Calculated properties

(1 0 0) tetragonal SrCdSbF surface (space group No. 129), 4.4 Å thick film / HSE06@PBE / ionization potential 3.89 eV
ZnCdC2O6 (space group R-3) / PET-OMat-S (machine-learned potential) / volume 10.9 Å³ per atom
(10-10) hcp Ir surface, 7.1 Å thick film / MEAM (force field) / surface energy 2.86 J/m²
body-centered cubic Ni / EAM (force field) / volume 11.1 Å³ per atom [experiment: Ni (Fm-3m): volume = 10.94 Å³/atom (293 K, diffraction)]
Fe3Ni2 (space group Fmmm), (010) surface, 5.6 Å film / PBEsol / net magnetic moment 1.90 μB per atom
orthorhombic Nb₂WMoS₈ (space group No. 25), neutral Mo-on-S antisite defect (site 2 of 4), periodic cell with 24 atoms / GFN1-xTB (tight binding) (remark: doubtful: the average over energy may be far from the value at the Fermi level itself, and can even change the other way) / density of states within about 0.4 eV of the Fermi level 0.778 states/eV per atom
rock-salt BaSe (space group Fm-3m), (110) surface, 11.6 Å film / PBE (remark: doubtful: it includes the strain energy of another functional's geometry) / surface energy 0.60 J/m²
orthorhombic ordered Mg₀.₅Cd₀.₅ (space group No. 38) / r2SCAN (remark: doubtful: the cell and its end members may not have kept one structure) / energy of mixing from Cd and Mg in the P63/mmc structure -81.71 meV/atom
(0 1 0) orthorhombic ZnSiN₂ surface (space group No. 33), 6.3 Å thick film / PBE+D3(BJ) (remark: doubtful: it includes the strain energy of another functional's geometry) / surface energy 2.51 J/m²
(1 1 0) tetragonal ordered Sc₀.₅In₀.₅N surface (space group No. 123), 9.1 Å thick film / PBE (remark: doubtful: it includes the strain energy of another functional's geometry) / surface energy 0.85 J/m²
RuCoGeSi (space group P21), (100) surface, 13.9 Å film / SevenNet-l3i5 (machine-learned potential) / surface energy 1.73 J/m²
triclinic CSi₇ (space group No. 1), neutral C-on-Si antisite defect (site 7 of 7), -0.75% biaxial epitaxial strain on (001) (ordered-phase indexing), 32-atom simulation cell / LDA / density of states within about 0.4 eV of the Fermi level 0.084 states/eV per atom
rhombohedral AlBSb₂ (space group No. 160) / r2SCAN / lattice constant a 4.032 Å / lattice constant c 20.31 Å / density 4.902 g/cm³ / mean distance to the nearest neighbour 2.398 Å / shortest distance between two atoms 2.295 Å
trigonal Al₂NP (space group No. 156), C-on-P substitution, 1 out of 9 / PBEsol (remark: doubtful) / substitution energy 0.50 eV
tetragonal YCoGa₅ (space group No. 123), Ni-on-Co substitution, 1 out of 4 / LDA (remark: doubtful: it includes the strain energy of another functional's geometry) / substitution energy 0.08 eV
Ti2P (space group P31m), S substituting for P (site 2 of 2), 1 in 9 / LAK (remark: doubtful: it includes the strain energy of another functional's geometry) / substitution energy 0.52 eV